According to DFT (LDA), a 2D form of boron nitride in P-6m2, no. 187 (layer count 2) has a cleavage energy E$_{cl}$ of 0.16 J m⁻².
According to vdW-DF-cx, MoReS$_4$ in Cm, no. 8 has a DOS within ~0.2 eV of E$_F$ of 0.440 states/eV per atom.
At the DFT (PBEsol) level, Nb$_3$InN$_4$ in Pm-3m, no. 221 shows a mean atomic volume of 11.1 Å³ per atom.
According to DFT (PBEsol), a neutral gallium antisite on the selenium site (Ga$_{Se}$) (site 5 of 6) in a sheet of In$_5$GaSe$_6$ (36-site supercell, all Δμ = 0 relative to the elemental phases) has an energy of formation of 3.05 eV.
At the DFT (PBE) level, the (110) facet of ScInN$_2$ in P4/mmm, no. 123 (9.1 Å thick layer) (remark: doubtful: it includes the strain energy of another functional's geometry) shows a surface energy σ of 0.82 J m⁻².
At the HSE06@PBE level, the (001) facet of alpha-cristobalite germania in P4$_1$2$_1$2, no. 92 (7.3 Å thick layer) shows an ionization potential of 9.49 eV.
At the DFT (PBEsol) level, Pb substituting for Ga in TlGaPAs in R3m (14.3% Pb) shows an a-axis length of 4.177 angstrom, a c-axis length of 20.36 angstrom, a mean dopant-site bond length (CN = 4) of 2.737 angstrom and a change in cell volume per atom of 3.221 %.
According to DFT (PBEsol), tetrataenite (NiFe) has a net spin moment of 1.65 μB/atom. Experimentally, Fe0.5Ni0.5 (alloy, Fm-3m) has a saturation moment per atom of 1.65 μB (magnetisation).
According to PBE+D3(BJ), a neutral selenium antisite on the tin site (Se$_{Sn}$) in TiSnSe$_4$ in P3m1, no. 156 (calculated in a cell of 24 atoms) has an average nearest-neighbor outward relaxation at the defect site of -0.033 angstrom and a maximum displacement of a host atom from its unrelaxed position of 0.042 angstrom.
According to DFT (PBE), a 2D form of Sn$_2$SeS$_3$ has an E$_{vac}$ − E$_{CBM}$ of 5.28 eV.
According to HSE06@PBE, a 2D form of 2H-tin disulfide (layer count 2) has an ionization potential of 7.28 eV. Experiment gives SnS2 (P-3m1) an ionisation energy of 6.44 eV (single crystal, 300 K, slight surface contamination, possible band bending, XPS).
At the DFT (PBEsol) level, the (010) facet of Y$_2$Sc$_3$N$_5$ in Immm, no. 71 (4.7 Å thick layer) shows a surface energy σ of 1.11 J m⁻².